Calculated properties

Within HSE, Gd substituting for Sc in 2H-ScCuO2 (space group P63/mmc) (1 in 8) is found to have a calculated widest gap near the Fermi level of 3.540 eV, a calculated gap between filled and empty levels of 3.540 eV, a net spin moment of the cell of 7 μB and a largest spin moment on one atom of 6.846 μB. When undoped ScCuO2 (phase not stated) is measured, the band gap is 3.5 eV.

Within rVV10, As substituting for P in PNF2 (space group Cmc21) (1 in 8) is found to have a calculated widest gap near the Fermi level of 3.966 eV and a calculated gap between filled and empty levels of 3.966 eV.

Within GGA-PBEsol, Al incorporated on the Pt sublattice (AlPt) in pyrite-type PtN₂ (on 1 of 16 sublattice sites) is found to have a calculated widest gap near the Fermi level of 1.454 eV and a calculated gap between filled and empty levels of 0.000 eV.

A neutral Br vacancy (VBr) (5-fold site) in ZrRb₂Br₆ (space group I4/m, no. 87) (36-atom simulation cell) was studied in LDA, where its calculated widest gap near the Fermi level equals 2.545 eV and its calculated gap between filled and empty levels equals 0.000 eV.

Within HSE, Al incorporated on the Ga sublattice (AlGa) in wurtzite GaP (on 1 of 24 sublattice sites) is found to have a calculated widest gap near the Fermi level of 2.222 eV and a calculated gap between filled and empty levels of 2.222 eV. In the lab, GaP (P63mc) shows a band gap of 2.19 eV (nanostructure, film, 10 K, photoluminescence excitation).

Sc incorporated on the Sr sublattice (ScSr) in OsSr₂O₆ (space group P3̄, no. 147) (on 1 of 6 sublattice sites) was studied in HSE, where its calculated widest gap near the Fermi level equals 1.461 eV, its calculated gap between filled and empty levels equals 0.000 eV, its net spin moment of the cell equals 1 μB and its largest spin moment on one atom equals 0.270 μB.

Within HSE, Rb2BaO2 (space group C2/m) is found to have a calculated widest gap near the Fermi level of 0.810 eV and a calculated gap between filled and empty levels of 0.810 eV.

A neutral Se vacancy (VSe) (next to 3 Cd and 1 Mg) in ordered Mg₀.₅Cd₀.₅S₀.₅Se₀.₅ (space group Pm, no. 6) (32-atom simulation cell) was studied in LDA, where its calculated widest gap near the Fermi level equals 1.816 eV and its calculated gap between filled and empty levels equals 1.816 eV.

A neutral S vacancy (VS) (site 1 of 5) in Zn₅MgS₅Se (space group P3m1, no. 156) (36-atom simulation cell) was studied in HSE, where its calculated widest gap near the Fermi level equals 2.675 eV and its calculated gap between filled and empty levels equals 2.675 eV.

Hf substituting for Ti (site 2 of 2) in Th2S3-type Ti2O3 (space group Pnma) (4.17% Hf) was studied in HSE, where its calculated widest gap near the Fermi level equals 0.789 eV and its calculated gap between filled and empty levels equals 0.789 eV. Experimentally, undoped Ti2O3 (corundum, R-3c) has a band gap of 0.2 eV (approximate, semiconducting phase below 390 K).

Within HSE, Cd substituting for In in In2MnTeO8 (space group Cmmm) (1 in 4) is found to have a calculated widest gap near the Fermi level of 1.297 eV, a calculated gap between filled and empty levels of 0.000 eV, a net spin moment of the cell of 5 μB and a largest spin moment on one atom of 3.022 μB.

Within HSE, ilmenite CdSnO3 (space group R-3) is found to have a calculated widest gap near the Fermi level of 2.838 eV and a calculated gap between filled and empty levels of 2.838 eV. In the lab, CdSnO3 (R-3) shows a band gap of 3.07 eV (ilmenite).